Simulation summary

dimanganese trioxide (R3̄)
functional: r2SCAN+U
bulk modulus K: 177 GPa
lab value: Mn2O3 (Ia-3): bulk modulus 169.1 GPa (powder, synchrotron X-ray diffraction in a diamond anvil cell)

CdBe₃Se₄ (P2₁)
functional: r2SCAN+rVV10
bulk modulus K: 73 GPa

LiSr₈Co₁₄RuO₃₂ (Pm)
functional: r2SCAN+U
bulk modulus K: 158 GPa

Mg₁₂O₁₁ (P4/mmm)
functional: r²SCAN
bulk modulus K: 145 GPa

Sc12Ti12Ta8C31 (Pm-3m)
functional: r²SCAN
bulk modulus K: 238 GPa

FeCrO(PO₄) (Pnnm)
functional: r2SCAN+U
bulk modulus K: 119 GPa

GeMoO₅ (P4/n)
functional: r2SCAN+U+rVV10
bulk modulus K: 54 GPa

Mg₇Be₁₅In₂Te₂₄ (P1)
functional: r²SCAN
bulk modulus K: 46 GPa

Zr2Si2AsSe (P4/nmm)
functional: r²SCAN
bulk modulus K: 113 GPa

MoTc₂Si (P4₂/n)
functional: r²SCAN
bulk modulus K: 270 GPa

PtAl7F24 (P-1)
functional: r²SCAN
bulk modulus K: 84 GPa

CsK5Mg6F18 (C2/m)
functional: r2SCAN+rVV10
bulk modulus K: 80 GPa

Hf₃Os₄Sn (P4/mmm)
functional: r²SCAN
bulk modulus K: 238 GPa

Ti₂VSn₂C₂ (P3̄m1)
functional: r²SCAN
bulk modulus K: 126 GPa

Lu₃Ru₂Ge₃ (Cmcm)
functional: r²SCAN
bulk modulus K: 120 GPa

Lu4Hf2C5 (C2/m)
functional: r²SCAN
bulk modulus K: 129 GPa

Zr8Ga3Ge11BiTe (Amm2)
functional: r²SCAN
bulk modulus K: 109 GPa

SnMoO₄ (P2₁3)
functional: r²SCAN
bulk modulus K: 20 GPa

WPd8 (I4/mmm)
functional: r²SCAN
bulk modulus K: 205 GPa

WNiPt (Pnma)
functional: r²SCAN
bulk modulus K: 292 GPa

Cu₄Pd₁₂Se₃S₄ (I4̄3m)
functional: r²SCAN
bulk modulus K: 130 GPa

AgCdBeAlS₄ (I4̄)
functional: r2SCAN+rVV10
bulk modulus K: 78 GPa

Ba₂Y(CO₃)₂F₃ (Pbcn)
functional: r²SCAN
bulk modulus K: 75 GPa

Ti2Ir4CuGa (P4/mmm)
functional: r²SCAN
bulk modulus K: 256 GPa

AcCuO₃ (Pm3̄m)
functional: r2SCAN+U
bulk modulus K: 168 GPa

Sr₁₂Ga₈Al₆O₃₂Te (I4̄)
functional: r²SCAN
bulk modulus K: 92 GPa

NbVC₂ (R3̄m)
functional: r²SCAN
bulk modulus K: 283 GPa

Sc₇ZrN₈ (Fm3̄m)
functional: r²SCAN
bulk modulus K: 221 GPa

Li3InO3 (R-3)
functional: r2SCAN+rVV10
bulk modulus K: 108 GPa

W₉PoO₃₀ (P1)
functional: r2SCAN+U
bulk modulus K: 52 GPa

SrCa₂O₃ (Immm)
functional: r²SCAN
bulk modulus K: 107 GPa

Sn₃O₄F₄ (P2/c)
functional: r2SCAN+rVV10
bulk modulus K: 41 GPa